Experimentally, PdSi (Pnma) has a = 5.617, b = 3.391, c = 6.153 Å (diffraction, on the paper's own axes). Experimentally, unstrained PdSi (Pnma) has a density of 7.69 g/cm³. At the r2SCAN level, MnP-type PdSi in Pnma (-1.2% biaxial strain in the (100) plane) shows a lattice constant a of 5.636 Å, a b of 3.413 Å, a c lattice constant of 6.065 Å, a calculated density of 7.658 g/cc, a mean distance to the closest neighbouring atom of 2.439 Å and a shortest Si nearest-neighbour distance of 2.439 Å. According to PBEsol, Sr2SnTe3 in C2/m has a lattice constant a of 7.968 Å, a b of 4.603 Å, a c lattice constant of 11.35 Å, a calculated density of 5.401 g/cc, a mean distance to the closest neighbouring atom of 3.242 Å and an average distance from Sr to its 6 nearest neighbors of 3.292 Å.